Computed values

DFT-PBEsol run on tetragonal PbTiO3 (P4mm) finished: E_form = -2.41 eV/atom; vs measured: formation enthalpy = -286.5 kcal/mol (distorted CaTiO3 type, 298 K)
DFT-PBEsol run on zirconium vanadium carbide (ZrVC2) (R-3m) finished: volume per atom = 10.7 Å3/atom
DFT-PBE run on yttrium manganese silicide (YMnSi) (P4/nmm) finished: magnetic moment per atom = 0.61 μB/atom
DFT-r2SCAN run on CaZrFe4 (F-43m) (remark: doubtful: it includes the strain energy of another functional's geometry) finished: E_form = 0.19 eV/atom
MACE-MPA-0 (machine-learned potential) run on TiO2 (P3221) finished: volume per atom = 19.7 Å3/atom; vs measured: TiO2 (P42/mnm): volume = 10.40 Å³/atom (diffraction)
SevenNet-l3i5 (machine-learned potential) run on MoP (P-6m2), -2% biaxial strain in the (10-10) plane finished: wavenumber of the lowest-lying optical phonon at the Brillouin zone centre (negative if imaginary) = 350.8 1/cm
HSE06@PBE run on Ge3Si3N8 (P-6) finished: calculated lowest direct band-gap energy E_dir = 4.510 eV
PET-OMat-S (machine-learned potential) run on Zn4TeSe3 (P-43m) finished: bulk modulus = 51 GPa
DFT-PBEsol run on tantalum nitride (Ta4N5) (I4/m) finished: calculated band gap E_g = 0.00 eV
HSE06@PBE run on Ge3ZrO8 (P-4m2) finished: calculated lowest direct band-gap energy E_dir = 3.098 eV
DFT-PBEsol run on CoNiCu2 (Pmm2), +1.5% uniaxial strain along [001] finished: magnetic moment per atom = 0.50 μB/atom
vdW-DF run on RuCo2PdSi8 (P4/mmm), at 8 GPa finished: density of states within about 0.4 eV of the Fermi energy = 0.312 states/eV per atom
vdW-DF-cx run on HgPSe3 (C2/m) (remark: doubtful: the gap is so narrow that the bands may be inverted) finished: effective mass of electrons = 0.13 m0
DFT-PBEsol run on intermetallic Ni3Ag3GaBi (Pmm2) finished: a-axis length = 3.912 angstrom, lattice parameter b = 5.556 angstrom, c lattice constant = 5.886 angstrom, ρ_calc = 10.10 g/cm3, average nearest-neighbor distance ⟨d_NN⟩ = 2.563 angstrom, smallest first-neighbour distance of silver = 2.642 angstrom
LAK run on delafossite AgInO2, biaxial ε_∥ = -0.5%, (0001) plane finished: calculated lowest direct band-gap energy E_dir = 1.846 eV; vs measured: unstrained AgInO2 (3-layer polytype, R-3m): smallest direct gap = 3.0 eV (powder, diffuse reflectance)
Stillinger-Weber (force field) run on Zn2SSe (P3m1), under uniaxial strain of +2% in the [11-20] direction (remark: without LO-TO splitting) finished: highest Γ-point phonon frequency = 443 1/cm
DFT-r2SCAN run on titanium molybdenum vanadium nitride (TiMoVN3) (Imm2), under 9 GPa pressure finished: density of states within about 0.2 eV of the Fermi energy = 0.594 states/eV per atom
DFT-PBE run on intermetallic Ta2IrCo5 (Amm2), biaxial ε_∥ = -2.4%, (010) plane finished: density of states within about 0.2 eV of the Fermi energy = 0.871 states/eV per atom
rSCAN run on L12 YPt3 (Pm-3m) finished: volume per atom = 17.2 Å3/atom; vs measured: volume = 16.93 Å³/atom (diffraction)
DFT-PBE run on manganese platinum gold antimonide (Mn3PtAu2Sb3) (P3m1) finished: density of states within about 0.2 eV of the Fermi energy = 0.307 states/eV per atom, electron spin polarization in an energy window around E_F = 2.79 %, largest on-site spin moment = 4.117 μB
DFT-PBE run on Pb2MgSe2Te (Immm) finished: volume per atom = 28.7 Å3/atom
SevenNet-l3i5 (machine-learned potential) run on AuAgSn2 (P3m1) (remark: without LO-TO splitting) finished: highest Γ-point phonon frequency = 133 1/cm
DFT-PBEsol run on B2 PdMn (Pm-3m) (remark: not the ground state) finished: volume per atom = 14.5 Å3/atom; vs measured: volume = 15.63 Å³/atom (diffraction)
DFT-PBEsol run on intermetallic HfAl (P-6m2), under uniaxial strain of -1% in the [1-100] direction finished: density of states within about 0.2 eV of the Fermi energy = 1.077 states/eV per atom, Fermi-surface average of v_F = 3.775 10⁵ m/s, strain energy per atom = 0.186 meV per atom, stress along the uniaxial loading direction (positive for tension) = -0.469 GPa